DFT results

Within PET-OMat-S (machine-learned potential), Co2NiPtSi8 (No. 10) is found to have an incompressibility of 164 GPa.
Within PBE, As substituting for Si (next to 3 Li and 4 Si) in Li2ZnSi3 (Cm) (1 in 12) is found to have a ΔE_sub of 0.13 eV.
Within rigid-ion Morse (force field), the (100) surface of Mg4Zn3O7 (C2/m) (9.5 Å film) is found to have a surface energy γ of 1.44 J m⁻².
A (101) slab of RuNi (about 8 Å thick ({111} on the underlying cubic axes), with Al for the outermost Ni) was studied in LDA, where its vacuum work function equals 5.01 eV.
An ultrathin sheet of Hf2ZrPtS8 was studied in PBE, where its electron affinity equals 5.41 eV.
As substituting for Te (site 3 of 4) in W3MoSe4Te4 (Pm) (1 in 8) was studied in PET-OMAD-S (machine-learned potential) (remark: doubtful: it includes the strain energy of another functional's geometry), where its ΔE_sub equals 0.66 eV.
NaLi3H8N4 (No. 5) was studied in PBEsol, where its hole effective mass mh* harmonically averaged over directions equals 2.835 mₑ and its maximum zone-centre vibrational frequency of the computational cell equals 3395 1/cm.
Within PBEsol, Mg3CdZn2O6 (No. 156) is found to have an atomic volume of 10.1 A^3/atom.
Within PBE, a (1 0 0)-oriented yttrium orthotantalate surface (No. 4) (15.3 Å film) is found to have a theoretical electronic band gap of 2.92 eV. Experiment gives bulk YTaO4 (phase not stated) an optical gap of 5.2 eV (luminescence excitation spectrum).
The (110) surface of zinc-blende GaAs (F-43m) (8.1 Å film) was studied in r2SCAN (remark: doubtful: it includes the strain energy of another functional's geometry), where its surface energy γ equals 0.71 J m⁻². As measured, the (110) surface of GaAs (F-43m) has a surface energy of 0.86 J/m² (zinc-blende, (110) face).
a (10-10)-oriented wurtzite cadmium(II) selenide surface (No. 186) (14.9 Å film) was studied in HSE06@PBE, where its ionization potential equals 6.21 eV. In experiments on CdSe (wurtzite, P63mc), the ionisation energy is 6.62 eV (photothreshold).
Within GFN1-xTB (tight binding), Al2PAs (Pm) is found to have an incompressibility of 69 GPa.
GeSi3C3Sn (Pmm2) was studied in PBE+D3(BJ), where its average DOS within approximately ±0.4 eV of the Fermi level equals 0.095 states/eV per atom.
Within PBEsol, a (1 0 0)-oriented CoNiGeSi surface (No. 4) (4.6 Å film) is found to have a vacuum work function of 4.78 eV.
Within revPBE, a (0001) slab of titanium (about 14 Å thick, with Ag for the outermost Ti) is found to have a vacuum work function of 3.58 eV.
Within r2SCAN, a neutral H interstitial in MgTe (F-43m) (32-atom cell) is found to have a theoretical max. energy gap near EF of 2.922 eV and a theoretical electronic gap between occupied and empty levels of 0.000 eV. In experiments on undoped MgTe (F-43m), the band gap is 3.6 eV.
A neutral H interstitial in Ag2CuAl3 (P3m1) (24-atom cell) was studied in LDA, where its average DOS within approximately ±0.4 eV of the Fermi level equals 0.294 states/eV per atom.
Within PBE, a neutral W vacancy (8-fold site) in W5Ge3 (P63/mcm) (32-atom cell, Ge-rich) (remark: doubtful: it includes the strain energy of another functional's geometry) is found to have a defect formation energy of -1.52 eV.
Within r2SCAN, europium(II) oxide (No. 225) is found to have an average electron speed at the Fermi level of 1.535 10⁵ m/s and a maximum site-projected spin moment of 6.610 Bohr magnetons. As measured, it has an ordered moment of 6.9 μB (rock salt, for Eu).
Within LDA, CoIrCl6 (No. 5) is found to have a hole effective mass mh* harmonically averaged over directions of 1.912 mₑ.
Within r2SCAN, a (11-20)-oriented TlAlPAs surface (No. 156) (6.2 Å film) is found to have a surface energy γ of 0.52 J m⁻².
a (11-20)-oriented LiAgF2 surface (No. 194) (4.4 Å film) was studied in PBE+D4 (remark: doubtful: it includes the strain energy of another functional's geometry), where its surface energy γ equals 0.68 J m⁻².
Within SevenNet-0 (machine-learned potential), ZrW3O8 (No. 1) (remark: doubtful: it relaxed to a cell whose proportions differ from the given one's by over 8%) is found to have a Debye temperature ΘD from the average sound velocity of 330.6 K.
a (0001)-oriented RuIr2 surface (No. 164) (20.1 Å film) was studied in PW91 (remark: doubtful: it includes the strain energy of another functional's geometry), where its surface energy γ equals 1.99 J m⁻².